ordered Mg$_{0.5}$Zn$_{0.5}$O (space group R$\bar{3}$m, #166), +2% biaxial strain in the (0001) plane by HSE06@PBE → calculated smallest direct gap 4.554 eV [experiment: Mg0.5Zn0.5O (alloy, P63mc): band gap 4.5 eV (film)]
AlSc$_{2}$Ga$_{3}$N$_{6}$ (space group P3m1, #156), +2% uniaxial strain along [0001] by PBEsol → lattice constant a 3.036 Å, lattice constant c 14.99 Å, density 5.689 g/cm³, mean distance to the nearest neighbour 2.133 Å, shortest distance from Ga to its first shell of neighbours 2.126 Å, longest distance from Ga to its first shell of neighbours 2.163 Å
SiWO5 (space group I4mm) by PET-OMAD-S+D3(BJ) (machine-learned potential) (remark: without LO-TO splitting) → highest zone-center phonon frequency 1094 cm⁻¹
TaTiO$_{4}$ (space group Cmmm, #65) by SevenNet-l3i5 (machine-learned potential) → volume 11.5 Å³ per atom
ordered InP$_{0.25}$Sb$_{0.75}$ (space group P3m1, #156), -1.6% biaxial strain in the (0001) plane by r²SCAN → calculated band gap 0.00 eV
FeCoB$_{2}$ (space group Amm2, #38), +1% uniaxial strain along [100] by SevenNet-0 (machine-learned potential) → volume 7.9 Å³ per atom
In$_{2}$GaP$_{2}$As (space group P3m1, #156) by HSE03 → calculated smallest direct gap 1.008 eV
HfTiSi$_{2}$O$_{8}$ (space group Pm, #6), -3% biaxial strain in the (001) plane by LAK → calculated smallest direct gap 2.373 eV
Na$_{2}$Sn$_{2}$O$_{3}$ (space group R$\bar{3}$m, #166) by SevenNet-0 (machine-learned potential) → formation energy -1.38 eV per atom
Cr2PBr2I (space group Pmm2), +4.5% shear strain between [100] and [001] by r2SCAN+rVV10 → net magnetic moment 1.00 μB per atom
ZrSSe, two-dimensional crystal by WC → hole mass (harmonic mean over directions) 0.193 m_e
ScVSe2Te2 (space group P-6m2) by PBE+D3(BJ) → lattice constant a 3.689 Å, lattice constant c 11.99 Å, density 5.980 g/cm³, mean distance to the nearest neighbour 2.686 Å
ordered LaSe$_{0.75}$S$_{0.25}$ (space group Pm$\bar{3}$m, #221) by r²SCAN → volume 27.8 Å³ per atom
Li$_{2}$FeGe$_{2}$O$_{6}$ (space group Fdd2, #43) by PBE+U → lattice constant a 7.638 Å, lattice constant b 19.70 Å, lattice constant c 7.554 Å
ThSbTe (space group P4/nmm, #129), +0.5% biaxial strain in the (001) plane by r²SCAN → strain normal to the (001) plane -0.413 %
CdMn$_{2}$ZnTe$_{4}$ (space group Cm, #8), -1% biaxial strain in the (001) plane by MACE-MPA-0 (machine-learned potential) → energy relative to the unstrained cell 0.969 meV/atom, mean in-plane stress, positive in tension -0.467 GPa
Bi$_{4}$Te$_{2}$Se (space group R$\bar{3}$m, #166), +1.6% uniaxial strain along [1-100], other dimensions held by PBE+D3(BJ) → calculated band gap 0.00 eV
TiReTe4 (space group P-6m2) by LDA (remark: doubtful) → largest spin moment on one atom 0.000 μB
Co$_{3}$Pd (space group Imm2, #44), spins ferromagnetic by PBEsol → volume 11.6 Å³ per atom
chalcopyrite AgInSe2 (space group I-42d), at 3 GPa by PBEsol → lattice constant a 5.970 Å, lattice constant c 11.66 Å, density 6.086 g/cm³, mean distance to the nearest neighbour 2.562 Å, shortest distance from Ag to its first shell of neighbours 2.559 Å, longest distance from Ag to its first shell of neighbours 2.559 Å [experiment: AgInSe2 (chalcopyrite, I-42d) at ambient pressure: a = 6.095, c = 11.69 Å (298 K), density 5.81 g/cm³ (X-ray)]
Ca$_{2}$ScNbO$_{6}$ (space group P4/mmm, #123) by SevenNet-0+D3(BJ) (machine-learned potential) → volume 13.1 Å³ per atom
ZnPb3 (space group I4/mmm) by r²SCAN → volume 27.8 Å³ per atom
LuInGa$_{2}$O$_{6}$ (space group Cm, #8) by MACE-MPA-0 (machine-learned potential) → formation energy -2.31 eV per atom
Pt$_{2}$NiGe$_{2}$ (space group Amm2, #38), at 5 GPa by PBEsol → volume 14.8 Å³ per atom
zinc-blende GaSb, +2% biaxial strain in the (001) plane by PBEsol (remark: without LO-TO splitting) → highest zone-center phonon frequency 217 cm⁻¹ [experiment: unstrained GaSb (zinc blende, F-43m): highest zone-centre phonon 225.6 cm⁻¹ (Raman scattering)]
Na2AgScF6 (space group Fm-3m) by PET-MAD-S 1.6 (machine-learned potential) → lowest optical phonon at the zone centre (negative if imaginary) -140.0 cm⁻¹
Ta$_{2}$Mo$_{2}$Co$_{11}$Ni (space group Amm2, #38), -1.5% biaxial strain in the (001) plane by MACE-MPA-0 (machine-learned potential) → volume 11.7 Å³ per atom
La$_{2}$MoN$_{2}$O$_{2}$ (space group P$\bar{6}$m2, #187) by PBEsol → density of states within about 0.2 eV of the Fermi level 0.259 states/eV per atom, largest spin moment on one atom 0.886 μB
VNb$_{2}$GeSi$_{5}$ (space group I4mm, #107), at 3 GPa by WC → density of states within about 0.2 eV of the Fermi level 0.345 states/eV per atom
TiNiZn$_{2}$ (space group P4/mmm, #123) by PBEsol → formation energy -0.22 eV per atom
BeZnO$_{2}$ (space group C2/m, #12) by HSE06@PBE → calculated band gap 4.04 eV
GeBiSb3S7 (space group P3m1) by optB86b-vdW → hole mass (harmonic mean over directions) 0.405 m_e